[LDA] InSnBi in P3m1: calculated bandgap energy = 0.00 eV
[PET-OMAD-S+D3(BJ) (machine-learned potential)] Mg₂SnSiN₄ in Pm, superlattice with a 2 + 2 repeat: Voigt–Reuss–Hill shear modulus = 68.03 GPa, aggregate Young's modulus Y (VRH) = 177.4 GPa, Voigt-Reuss-Hill Poisson ratio ν_VRH = 0.304, aggregate compressional wave velocity V_P = 7.471 km s⁻¹, speed of sound (shear waves, polycrystal) = 3.967 km s⁻¹, Debye temperature (elastic) = 575.3 K
[vdW-DF3-opt1] YPtPdIn in P6₃mc: DOS near E_F (about ±0.4 eV) = 0.531 states/eV per atom
[PET-MAD-S 1.6 (machine-learned potential)] AlGaN₂ in P3m1, superlattice with a 3 + 3 repeat: Debye temperature (elastic) = 740.3 K
[SevenNet-l3i5 (machine-learned potential)] LuKF₄ in P4/mmm: elastic modulus C44 = 25.32 GPa, largest normal-mode wavenumber at the simulation cell's Brillouin-zone center = 423.7 1/cm, Voigt-Reuss-Hill Poisson ratio ν_VRH = 0.267, aggregate compressional wave velocity V_P = 4.709 km s⁻¹, speed of sound (shear waves, polycrystal) = 2.654 km s⁻¹, Debye temperature (elastic) = 356.9 K
[LDA] SnGe4C in Cm: DOS near E_F (about ±0.4 eV) = 0.124 states/eV per atom
[PBEsol] Ti3MoCu2 in P4/mmm: calculated bandgap energy = 0.00 eV
[HSE06] La₂PdPtGa₂N₂ in P4̄m2, superlattice with a 1 + 1 repeat: calculated bandgap energy = 0.00 eV
[LDA+SOC] rock-salt InAs in Fm-3m: DOS near E_F (about ±0.4 eV) = 0.526 states/eV per atom
[PET-OMat-S (machine-learned potential)] CsNiS₂ in R3̄m: atomic volume = 22.2 Å^3/atom
[PBEsol] BaPt₂CuAgAu in Cccm, superlattice with a 1 + 1 repeat: speed of sound (shear waves, polycrystal) = 1.860 km s⁻¹, Debye temperature (elastic) = 230.9 K
[RPA@r2SCAN] HfZrN₂ in P6₃/mmc: E_f = -1.87 eV atom⁻¹
[LDA] γ'-MoC (remark: doubtful: it includes the strain energy of another functional's geometry): E_f = -0.13 eV atom⁻¹; vs expt.: MoC (phase not stated): formation enthalpy = -2 kcal/mol (298 K)
[AM05] W2Rh4CuNi in P4/mmm, 1 + 1 superlattice (remark: doubtful: it includes the strain energy of another functional's geometry): E_f = -0.16 eV atom⁻¹
[PBEsol] CrFeGe₂ in Fm3̄m: density = 8.501 g/cm³, average nearest-neighbour interatomic distance = 2.523 Å, a-axis length = 5.826 Å, mean interatomic distance between germanium and its 8 nearest neighbouring atoms = 2.523 Å
[PET-OMat-S (machine-learned potential)] Sc₂Fe₂CoAl in C2/m: Debye temperature (elastic) = 422.7 K
[HSE06] Ba₂Sr₂AgAuO₄F₂ in C2/m, superlattice with a 4 + 4 repeat: atomic volume = 21.2 Å^3/atom
[RPA@r2SCAN] NbPt3 in I4/mmm: E_f = -0.71 eV atom⁻¹
[HSE06] hexagonal close-packed Pd: atomic volume = 15.0 Å^3/atom; vs expt.: Pd (Fm-3m): volume = 14.75 Å³/atom (diffraction)
[LDA] CoSn₂ in I4/mcm: DOS near E_F (about ±0.4 eV) = 0.568 states/eV per atom
[WC] Ga2Te3 in I41md: E_f = -0.23 eV atom⁻¹; vs expt.: Ga2Te3 (F-43m): formation enthalpy = -199 kJ/mol (298 K, calorimetry)
[PBEsol] MoWB in P4/nbm, superlattice with a 2 + 2 repeat: K_0 = 329 GPa
[WC] Fe₂GaGe in Fm3̄m: DOS near E_F (about ±0.4 eV) = 1.006 states/eV per atom, maximum atom-resolved spin moment = 0.000 μB
[r2SCAN+D3(BJ)] NbVSe₄ in R3m, superlattice with a 1 + 1 repeat: DOS near E_F (about ±0.4 eV) = 0.422 states/eV per atom, spin polarisation near the Fermi level = 16.51 %, maximum atom-resolved spin moment = 1.265 μB
[r2SCAN+D4] Po₂Bi₂S, two-dimensional crystal: E_f = -0.23 eV atom⁻¹
[r2SCAN] L12 Ag₃In: DOS near E_F (about ±0.4 eV) = 0.289 states/eV per atom
[PET-OMat-S (machine-learned potential)] MoFePt₂ in P4/mmm: elastic modulus C44 = 124.9 GPa, largest normal-mode wavenumber at the simulation cell's Brillouin-zone center = 245.2 1/cm, Voigt-Reuss-Hill Poisson ratio ν_VRH = 0.281, aggregate compressional wave velocity V_P = 4.839 km s⁻¹, speed of sound (shear waves, polycrystal) = 2.671 km s⁻¹, Debye temperature (elastic) = 361.7 K
[PBEsol] HfRuGe in P6̄m2: atomic volume = 16.2 Å^3/atom
[HSE06] ScCoC₂ in Amm2: E_f = -0.27 eV atom⁻¹
[r2SCAN] NbVC2 in Pmmm, 3 + 3 superlattice: mean interatomic distance between vanadium and its 6 nearest neighbouring atoms = 2.130 Å
[rVV10] Ca₂In₂S₅, two-dimensional crystal, parallel-stacked bilayer, S on top of In: ionization energy = 5.79 eV
[PBEsol] SmCoGe in P4/nmm: DOS near E_F (about ±0.4 eV) = 3.033 states/eV per atom, spin polarisation near the Fermi level = 76.48 %, maximum atom-resolved spin moment = 5.494 μB